{"compound": "Au2Ni3AgIn2", "space_group": "C222", "method": "WC", "electronic density of states near the Fermi level (within about 0.4 eV) [states/eV per atom]": 0.663}
{"compound": "RbCsGaF5", "space_group": "Pmmm", "method": "DFT (PBEsol)", "K_0 [GPa]": 25}
{"compound": "Cd2SiTe4", "space_group": "I-42m", "method": "DFT (PBEsol)", "softest optical mode frequency at q = 0 (negative if unstable) [cm^-1]": 43.07, "ε_∞ (isotropic average)": 8.786, "static refractive index n(0) averaged over directions": 2.964, "n_e − n_o": -0.023}
{"compound": "W2TiMoTe8", "space_group": "Pmm2", "method": "hybrid DFT (HSE06)", "remark": "doubtful: it includes the strain energy of another functional's geometry", "heat of formation [eV/atom]": -0.3}
{"compound": "AgCoS2", "space_group": "R-3m", "method": "r2SCAN+rVV10", "mean atomic volume [Å^3/atom]": 17}
{"compound": "B2PSb", "space_group": "R3m", "system": "uniaxial strain ε = -1% along [11-20]", "method": "DFT (PBEsol)", "remark": "doubtful: the gap is so narrow that the bands may be crossed or inverted", "calculated smallest valence-to-conduction band gap at the same k-point [eV]": 1.008}
{"compound": "titanium orthosilicate", "space_group": "I-4m2", "method": "DFT (LDA)", "mean atomic volume [Å^3/atom]": 10}
{"compound": "SrPbSn2O6", "space_group": "R3", "method": "MACE-MPA-0 (machine-learned potential)", "mean atomic volume [Å^3/atom]": 16}
{"compound": "Pd4Ni", "space_group": "Fmmm", "method": "EAM (force field)", "mean atomic volume [Å^3/atom]": 14}
{"compound": "c-titanium disulphide", "method": "BEEF-vdW", "remark": "without LO-TO splitting", "maximum zone-center phonon frequency (no LO-TO splitting) [cm^-1]": 365}
{"compound": "RuAgBi2O6", "space_group": "R3", "method": "DFT (r2SCAN)", "remark": "doubtful", "elastic constant C11 [GPa]": 156.5, "elastic constant C12 [GPa]": 151.4, "elastic constant C13 [GPa]": 55.24, "elastic constant C33 [GPa]": 71.91, "elastic constant C44 [GPa]": 27.45}
{"compound": "Ta2ZrCN2", "space_group": "Pm", "method": "DFT (r2SCAN)", "mean atomic volume [Å^3/atom]": 12}
{"compound": "Pb3Cd2S5", "space_group": "R-3m", "method": "DFT (r2SCAN)", "m_h* (harmonic average over directions) [m₀]": 0.576}
{"compound": "CaY2F8", "space_group": "C2/m", "method": "r2SCAN+D3(BJ)", "heat of formation [eV/atom]": -4.4}
{"compound": "LuCoSi", "space_group": "P4/nmm", "method": "SevenNet-0 (machine-learned potential)", "K_0 [GPa]": 90}
{"compound": "MgZnSSe", "space_group": "Pmm2", "method": "HSE12", "mean atomic volume [Å^3/atom]": 23}
{"compound": "YPt2Zn", "space_group": "P4/mmm", "method": "AM05", "mean atomic volume [Å^3/atom]": 17}
{"compound": "Ga3AsSb2", "space_group": "Imm2", "method": "DFT (PBEsol)", "calculated band gap [eV]": 0.0}
{"compound": "FeC4O4", "space_group": "Ibam", "method": "DSH", "calculated band gap [eV]": 5.0}
{"compound": "trimagnesium diphosphide", "space_group": "P-3m1", "method": "WC", "average electron effective mass [m₀]": 0.33}
{"compound": "LuCuSi", "space_group": "P6_3mc", "measured": "LuCuSi (P63/mmc): volume = 17.33 Å³/atom (diffraction)", "method": "DFT (PBEsol)", "mean atomic volume [Å^3/atom]": 17}
{"compound": "Cs2MgBrClI2", "space_group": "Immm", "method": "DFT (PBEsol)", "K_0 [GPa]": 16}
{"compound": "InGa3P3Sb", "space_group": "P3m1", "system": "pressure: 3 GPa", "method": "SOGGA", "mean atomic volume [Å^3/atom]": 22}
{"compound": "Ga5AlSb5As", "space_group": "P3m1", "method": "MS0", "heat of formation [eV/atom]": -0.2}